{"formula": "AgAl3P2Se2", "sg": "P-4m2, no. 115", "xc": "PBEsol", "remark": "without LO-TO splitting", "highest-frequency Γ mode without LO–TO splitting [cm⁻¹]": 445}
{"formula": "β-AlLiO2", "xc": "PBEsol", "remark": "without LO-TO splitting", "highest-frequency Γ mode without LO–TO splitting [cm⁻¹]": 802}
{"formula": "Au2MoPt2", "sg": "P-3m1, no. 164", "xc": "r2SCAN", "lowest zone-center optical phonon frequency (negative if imaginary) [cm⁻¹]": 26.15}
{"formula": "In4N3Sb", "sg": "P3m1, no. 156", "xc": "HSEsol+SOC", "volume per atom [A^3/atom]": 19.1}
{"formula": "In2MgN4Sn", "sg": "I-42m, no. 121", "xc": "HSE06", "Debye temperature from elastic constants [K]": 437.0}
{"formula": "Rh3Sn", "sg": "I4/mmm, no. 139", "xc": "r2SCAN", "lowest zone-center optical phonon frequency (negative if imaginary) [cm⁻¹]": 122.6}
{"formula": "ordered Cd0.75Zn0.25Se0.75Te0.25", "sg": "Cm, no. 8", "case": "at 1.5 GPa", "xc": "Stillinger-Weber (force field)", "remark": "without LO-TO splitting", "highest-frequency Γ mode without LO–TO splitting [cm⁻¹]": 305}
{"formula": "CaC2-type C2Sr", "case": "+1% equibiaxial strain in (100)", "xc": "r2SCAN", "unit-cell edge length c [Å]": 6.880, "ρ [g cm⁻³]": 3.183, "mean NN distance [Å]": 1.775, "shortest Sr nearest-neighbour distance [Å]": 2.812, "distance from Sr to its farthest first-shell neighbor [Å]": 2.977, "out-of-plane strain normal to (100) [%]": -0.511, "measured": "unstrained C2Sr (CaC2 type, I4/mmm): a = 4.12, c = 6.72 Å; unstrained C2Sr (tetragonal, I4/mmm): density = 3.2 g/cm³"}
{"formula": "B4NP2Sb", "sg": "P3m1, no. 156", "xc": "r2SCAN+SOC", "DOS within ~0.2 eV of EF [states/eV per atom]": 0.107}
{"formula": "Pt3Zn", "sg": "Cmmm, no. 65", "xc": "HSE06", "volume per atom [A^3/atom]": 14.7, "measured": "Pt3Zn (Pm-3m): volume = 14.75 Å³/atom (diffraction)"}
{"formula": "MoNiTi2", "sg": "Cmmm, no. 65", "xc": "LDA", "volume per atom [A^3/atom]": 13.8}
{"formula": "BeMgTe4Zn2", "sg": "P-42m, no. 111", "xc": "PBEsol+U+D3(BJ)-ATM", "static relative permittivity": 9.7}
{"formula": "Co3Fe2Mn", "sg": "P4/mmm, no. 123", "case": "-1.2% equibiaxial strain in (110)", "xc": "MEAM (force field)", "volume per atom [A^3/atom]": 11.4}
{"formula": "Ag2Si2Sr", "sg": "I4/mmm, no. 139", "case": "in the unit cell of SrAg2Zn2", "xc": "PBEsol", "c-axis resistivity–mean free path product [10⁻¹⁶ Ω m²]": 10.93}
{"formula": "Si2Sn", "sg": "I41/amd, no. 141", "case": "+0.8% equibiaxial strain in (110)", "xc": "PBEsol on HSE06 bands with spin–orbit coupling", "μn (300 K, normal to strain plane) [cm2/V·s]": 2281, "hole mobility μh at 300 K (averaged over directions) [cm2/V·s]": 4953, "mean in-plane hole mobility at 300 K (plane of strain) [cm2/V·s]": 4700, "μh,⊥ (⊥ to strained plane, T = 300 K) [cm2/V·s]": 5460}
{"formula": "Hf2Sb3Sn", "sg": "P-4m2, no. 115", "xc": "BEEF-vdW", "DOS within ~0.4 eV of EF [states/eV per atom]": 0.379}